TiN on nitride planes Al·Al·Al·Al·Al·Al·Al on GaN at −2.4% strain, In in channel plane 3 by PBEsol (remark: planes in order from the GaN) → 2DEG sheet density 11.7 10¹²/cm², average potential barrier height 1.97 eV, minimum intralayer buckling δ_min of the nitride planes 0.60 Å, two-dimensional electron gas (2DEG) depth 5.80 Å, subband energy separation 1.16 eV
CsLiLu₂O₄ (R3m) by the learned potential PET-MAD, at its own relaxed structure and not DFT's → V0 (MLIP-relaxed structure) 15.05 Å^3/atom, ML-potential energy of formation for structures optimised with the same potential -2.992 eV per atom, energy relative to competing phases from a machine-learning potential at its own optimized geometries 54 meV atom⁻¹
LiTi2S4 (P3m1) by vdW-DF-cx → exfoliation energy normalised by in-plane area 24.5 meV/Å^2
GdCu5 (P6/mmm), (10-10) surface by PET-MAD (on structures that it relaxed, not DFT) → NH₃ dissociation barrier starting from the gas-phase molecule, with energies and relaxed structures from a machine-learned interatomic potential 0.00 eV, NH₃ dissociation barrier from the adsorbed state, with energies and relaxed structures from a machine-learned interatomic potential 0.75 eV
Cs3Cd2Cl7 (I4/mmm) by HSE06 → theoretical E_gap 3.82 eV; vs lab value: Cs3Cd2Cl7 (Ruddlesden-Popper n=2, I4/mmm): optical gap = 4.7 eV (nanostructure, diffuse reflectance UV-vis)
BrCa₂H₃ (P6₃/mmc) by r²SCAN → formation enthalpy -1.09 eV per atom
kieserite-type MgSeO4·H2O (C2/c) by PBEsol → formation enthalpy -1.39 eV per atom; vs lab value: MgSeO4(H2O)1 (phase not stated): formation enthalpy = -1294.4 kJ/mol (298 K)
O₃RbTa (Pm3̄m) by a hybrid's calculation of manganese's light (HSE06 ΔSCF on r2SCAN+U's structure, scaled to measurement) → Mn⁴⁺ R-line energy 1.74 eV
Si grown at 650 °C and doped with Ga to 10^20.1 cm⁻³ by r2SCAN (remark: an upper limit) → common logarithm of the compensating charge per cubic centimetre 12
Fe2P-type Mn2P (P-62m) by r²SCAN → maximum local magnetic moment 3.47 μ_B, spontaneous magnetization 1.29 T, abs((N_↑ − N_↓)/(N_↑ + N_↓)) at EF 33 %, E(lowest non-FM order) − E(FM) -26 meV per magnetic atom; vs lab value: ordered moment = 0.02 μB (hexagonal, for Mn, 4.2 K, Mn I site)
AsPZr (Pnma) by LDA → formation enthalpy -1.04 eV per atom
In₂Se₄Zn (Pmm2) by r²SCAN → formation enthalpy -0.71 eV per atom
Si: silicon with 3 Si removed, in charge state −1, structure 7b7bd4 by r²SCAN → E − E_initial -1.11 eV
O₃SbY (R3̄) by HSE06+D3 → theoretical E_gap 4.36 eV
CuPdPt(102) surface (I4mm) by r²SCAN → E_surf 1.76 J/m²
Pt₂SbSn (Pnma) by r²SCAN → volume per atom 20.5 Å^3/atom
NaCaSb3O9 (P-1) by r²SCAN → magnetization M 0.00 μB per atom
AlSb with 30% GaSb, doped with 10^20.35 cm⁻³ Be, grown at 700 °C with anion share 0.6 and 10^−3 bar of hydrogen, annealed at 350 °C by HSE (33% exact exchange) defect energies in mass action → log10 of the hole concentration in cm⁻³ 20.33, common logarithm of the compensating charge per cubic centimetre 18.58, μ − μ_sat 0.466 eV
RuSbV (I4mm) by r2SCAN+rVV10 → maximum local magnetic moment 1.44 μ_B, spontaneous magnetization 0.00 T, abs((N_↑ − N_↓)/(N_↑ + N_↓)) at EF 0.0 %, E(lowest non-FM order) − E(FM) -26.8 meV per magnetic atom
CoTh(010) surface (Cmcm), non-spin-polarized by r2SCAN+rVV10 → work function Φ 2.79 eV
CaBi2S4 (C2/m) by r2SCAN+rVV10 → volume per atom 27.6 Å^3/atom
ordered RhSn₀.₅Ge₀.₅ (P2₁/c) by r²SCAN → magnetization M 0.00 μB per atom
Na2Cd3Cl8 (R-3m), (11-23) surface by r2SCAN+rVV10 → E_surf 0.33 J/m²
Pd₂RbS₂(213) surface (I4/mmm) by r²SCAN → E_surf 0.10 J/m²